- Ge$_{3}$Si$_{3}$N$_{8}$ (space group P3, trigonal), neutral Ge vacancy (site 1 of 2), supercell of 28 atoms: r²SCANh calculated width of the largest electronic gap close to E$_{F}$ 2.078 eV, calculated energy gap between occupied and unoccupied states 1.017 eV, M$_{tot}$ per cell 4 Bohr magnetons, largest local magnetic moment (spin contribution) 0.691 Bohr magnetons
- LiGaMn$_{2}$O$_{6}$ (space group R3, rhombohedral), N incorporated on the O sublattice (site 1 of 2), x_N = 8.33%: N12 calculated width of the largest electronic gap close to E$_{F}$ 0.754 eV, calculated energy gap between occupied and unoccupied states 0.754 eV
- SnGeO$_{4}$ (space group I4$_{1}$md, tetragonal), Sb incorporated on the Ge sublattice, x_Sb = 16.7%: WC calculated width of the largest electronic gap close to E$_{F}$ 0.407 eV, calculated energy gap between occupied and unoccupied states 0.000 eV
- TiV$_{3}$O$_{8}$ (space group Pm, monoclinic): HSE06 (remark: doubtful) calculated width of the largest electronic gap close to E$_{F}$ 2.255 eV
- SrRu$_{2}$O$_{6}$ (space group P$\bar{3}$1m, trigonal), In incorporated on the Ru sublattice, x_In = 16.7%: HSE06 calculated width of the largest electronic gap close to E$_{F}$ 0.876 eV, calculated energy gap between occupied and unoccupied states 0.000 eV, M$_{tot}$ per cell 1 Bohr magnetons, largest local magnetic moment (spin contribution) 1.969 Bohr magnetons [experiment: undoped SrRu2O6 (P-31m): band gap 0.4 eV (single crystal, 10 K, Ru L3 RIXS)]
- VOF (space group P41212), neutral V vacancy, 24-atom cell: HSE06 calculated width of the largest electronic gap close to E$_{F}$ 1.670 eV, calculated energy gap between occupied and unoccupied states 1.670 eV, M$_{tot}$ per cell 11 Bohr magnetons, largest local magnetic moment (spin contribution) 1.628 Bohr magnetons
- In4GaBAs6 (space group P1): M05-2X calculated width of the largest electronic gap close to E$_{F}$ 2.631 eV, calculated energy gap between occupied and unoccupied states 2.631 eV
- Al4GaP3As2 (space group Cm), neutral As vacancy (next to 3 Al and 1 Ga), 30-atom cell: r²SCAN50 (remark: doubtful) calculated width of the largest electronic gap close to E$_{F}$ 2.404 eV
- rhombohedral bismuth ferrite (space group R3c, rhombohedral): r²SCAN+rVV10 calculated width of the largest electronic gap close to E$_{F}$ 1.885 eV, calculated energy gap between occupied and unoccupied states 1.885 eV
- Zn$_{4}$S$_{3}$Te (space group R3m, rhombohedral), neutral S vacancy (site 1 of 3), supercell of 32 atoms: B3LYP (remark: doubtful) calculated width of the largest electronic gap close to E$_{F}$ 0.953 eV
- InGaAl3Sb5 (space group P1), Zn substituting for Al (site 3 of 3), 1 in 9: HSE06 calculated width of the largest electronic gap close to E$_{F}$ 1.184 eV, calculated energy gap between occupied and unoccupied states 0.000 eV
- La$_{3}$CuSnS$_{7}$ (space group P6$_{3}$, hexagonal): HSEsol calculated width of the largest electronic gap close to E$_{F}$ 2.874 eV, calculated energy gap between occupied and unoccupied states 2.874 eV
- MnCr2S4 (space group P-1), neutral Mn interstitial, 28-atom cell: HSE06 (remark: doubtful: the moment doesn't fit the electron count, so bands are partly filled on this k-mesh) calculated width of the largest electronic gap close to E$_{F}$ 0.669 eV, calculated energy gap between occupied and unoccupied states 0.000 eV, M$_{tot}$ per cell 3.5 Bohr magnetons, largest local magnetic moment (spin contribution) 4.301 Bohr magnetons
- Zn$_{2}$SnSiP$_{4}$ (space group I$\bar{4}$, tetragonal): MN15 calculated width of the largest electronic gap close to E$_{F}$ 3.308 eV, calculated energy gap between occupied and unoccupied states 3.308 eV
- InGaAs$_{2}$ (space group Pmm2, orthorhombic), Bi incorporated on the As sublattice (next to 3 Ga and 1 In), substitution level 1/12: HSE12s calculated width of the largest electronic gap close to E$_{F}$ 0.486 eV, calculated energy gap between occupied and unoccupied states 0.486 eV [experiment: Ga0.5In0.5As (alloy): band gap 0.8 eV (polycrystal, 100 K, direct, n = 5e16 to 2.5e18 cm-3, photoconductivity)]
- Cs$_{4}$FeO$_{3}$ (space group P$\bar{1}$, triclinic), neutral O vacancy (7-fold site), supercell of 32 atoms: HSE06 (remark: doubtful: the moment doesn't fit the electron count, so bands are partly filled on this k-mesh) calculated width of the largest electronic gap close to E$_{F}$ 1.391 eV, calculated energy gap between occupied and unoccupied states 0.000 eV, M$_{tot}$ per cell 15 Bohr magnetons, largest local magnetic moment (spin contribution) 3.552 Bohr magnetons
- monoclinic tungsten(VI) oxide (space group P2$_{1}$/c, monoclinic): vdW-DF-cx calculated width of the largest electronic gap close to E$_{F}$ 1.794 eV, calculated energy gap between occupied and unoccupied states 1.794 eV [experiment: band gap 2.8 eV (monoclinic)]
- BaIn$_{2}$As$_{2}$ (space group P2/m, monoclinic), Se incorporated on the As sublattice (site 2 of 4), x_Se = 6.25%: HSE06 calculated width of the largest electronic gap close to E$_{F}$ 0.478 eV, calculated energy gap between occupied and unoccupied states 0.000 eV
- Be$_{3}$HgZn$_{2}$Te$_{6}$ (space group P3m1, trigonal), neutral Be vacancy (site 2 of 3), supercell of 36 atoms: LDA calculated width of the largest electronic gap close to E$_{F}$ 0.899 eV, calculated energy gap between occupied and unoccupied states 0.000 eV
- Cu$_{3}$PSe$_{4}$ (copper selenophosphate) (space group I$\bar{4}$2m, tetragonal), Si incorporated on the P sublattice, substitution level 1/4: HSE06 calculated width of the largest electronic gap close to E$_{F}$ 0.791 eV, calculated energy gap between occupied and unoccupied states 0.000 eV [experiment: undoped Cu3PSe4 (Pmn21): band gap 1.4 eV (powder, 295 K, diffuse reflectance)]
- Cd$_{3}$Zn$_{3}$S$_{4}$Se$_{2}$ (space group P$\bar{4}$m2, tetragonal), P incorporated on the Se sublattice, substitution level 1/4: r²SCAN+D3(BJ)-ATM (remark: doubtful: the moment doesn't fit the electron count, so bands are partly filled on this k-mesh) calculated width of the largest electronic gap close to E$_{F}$ 0.999 eV, calculated energy gap between occupied and unoccupied states 0.000 eV
- TiMnO$_{4}$ (space group P2$_{1}$/c, monoclinic), P incorporated on the O sublattice (next to 1 Mn and 2 Ti), substitution level 1/24: HSE06 calculated width of the largest electronic gap close to E$_{F}$ 2.459 eV, calculated energy gap between occupied and unoccupied states 2.459 eV, M$_{tot}$ per cell 1 Bohr magnetons, largest local magnetic moment (spin contribution) 3.477 Bohr magnetons
- SrTa$_{4}$O$_{11}$ (space group P6$_{3}$22, hexagonal): SCAN0 calculated width of the largest electronic gap close to E$_{F}$ 6.102 eV, calculated energy gap between occupied and unoccupied states 6.102 eV
- Ga$_{2}$AlAs$_{3}$ (space group I$\bar{4}$m2, tetragonal), (001) biaxial strain, ε$_{∥}$ = -1.2%: LDA calculated width of the largest electronic gap close to E$_{F}$ 0.722 eV, calculated energy gap between occupied and unoccupied states 0.722 eV